SrNb2O5 [Cmmm] by r2SCAN → volume 12.4 Å³/atom
LaYTeO₆ [No. 13] by r2SCAN+rVV10 → volume 13.6 Å³/atom
HgGeTe [No. 156] by r2SCAN+rVV10 → volume 27.1 Å³/atom
CoNiIr₃In₂ [No. 1] by r2SCAN → volume 16.5 Å³/atom
YTi₃N₅ [No. 12] by r2SCAN → volume 10.8 Å³/atom
CaCuO2 [Cmmm] by r2SCAN+U → volume 11.8 Å³/atom
Mn3Pt [P-4m2] by r2SCAN → volume 14.6 Å³/atom [experimental value: Mn3Pt (Pm-3m): volume 14.08 Å³/atom (diffraction)]
Mn3TiN3 [P4/nmm] by r2SCAN → volume 10.2 Å³/atom